DFT results

compound, symmetry, system, theory, remark, result, expt.
LiAuO2, No. 63, -, PBEsol+D3(BJ), doubtful, harmonic mean of the directional hole effective masses 1.689 m0, -
manganese monoselenide, No. 36, -, B3PW91, -, magnetic moment 0.00 μB per atom, -
NbCoNiSi2, No. 119, -, WC, -, density of states N(E) averaged over approximately EF ± 0.2 eV 0.730 states/eV per atom; spin polarization around the Fermi energy 9.31 %; maximum site-projected spin moment 0.190 μB, -
In3N2P, No. 157, -, GGA-PBEsol, -, heat of formation 0.05 eV/atom, -
SrCu3Ga, No. 107, -, MACE-MPA-0 (machine-learned potential), -, bulk modulus K 53 GPa, -
VZn2Al, C2/m, -, GGA-PBEsol, -, density of states N(E) averaged over approximately EF ± 0.4 eV 0.407 states/eV per atom; largest normal-mode wavenumber at the simulation cell's Brillouin-zone center 351.6 1/cm, -
TiAu2, No. 139, uniaxial [100] strain of +2.4%, r²SCAN, -, magnetic moment 0.18 μB per atom, -
Ca2MgTeO6, No. 12, -, DFT-LDA, doubtful, harmonic mean of the directional hole effective masses 1.779 m0, -
Sc2Mn2Ni3Ru, Fmmm, -, GGA-PBEsol, -, magnetic moment 1.05 μB per atom, -
Ta6NiPt3, No. 38, "(100) plane strained biaxially by +1.5%, remaining dimensions unchanged", HSE12s, -, calculated electronic band gap 0.00 eV, -
Ge2Te5, C2/m, -, r²SCANh, -, atomic volume 33.4 Å³/atom, -
D03 Fe3Ge, -, uniaxial [111] strain of +2.4%, r²SCAN, -, lowest optical phonon frequency at Γ (imaginary shown as negative) 172.2 1/cm, -
NaAg2ScCl6, No. 146, -, PET-OMat-S (machine-learned potential), -, G_VRH 6.47 GPa; Hill Young's modulus EH 17.98 GPa; C11 37.67 GPa; C12 23.60 GPa; C13 22.30 GPa; C33 34.64 GPa, -
t-elemental selenium, -, -, DFT-LDA, doubtful: it relaxed to a cell whose proportions differ from the given one's by over 8%, atomic volume 23.0 Å³/atom, volume 26.10 Å³/atom (diffraction)
GaAl2NP2, No. 44, at a pressure of 4.5 GPa, GGA-PBEsol, -, lowest optical phonon frequency at Γ (imaginary shown as negative) 122.2 1/cm; isotropic average of the lattice thermal conductivity tensor at room temperature 30.07 W/m·K; lattice thermal conductivity (κxx + κyy + κzz)/3 at room temperature with one isotope per element 30.67 W/m·K, -
ordered CdSn0.5Si0.5As2, No. 82, -, GGA-PBEsol, -, bulk modulus K 60 GPa, -